Computed values

formula & symmetry & system & theory & result & experimental value \\
\hline
KCuTe & P63/mmc & - & r²SCAN+rVV10 & mean atomic volume 28.0 Å3/atom & volume 28.57 Å³/atom (diffraction) \\
La2MgGeO6 & R-3 & (10-14) surface & r²SCAN & ionization potential 6.32 eV & - \\